We ran hybrid DFT (HSE06) on MgSn2F10·2H2O in P-1 and found that its calculated band gap is 7.01 eV. When K2CaSnO4 in Pbcm is calculated with r2SCAN+rVV10, the calculated band gap is 3.39 eV. When MgZn2O3 (alloy, P63mc) is measured, the band gap is 3.99 eV (film, optical transmission). We ran hybrid DFT (HSE06) on MgZn2O3 in Cmc2_1 and found that its calculated band gap is 3.43 eV. We ran r2SCANh on Ag15Pd2Ir15S32 in R-3m and found that its calculated band gap is 1.05 eV.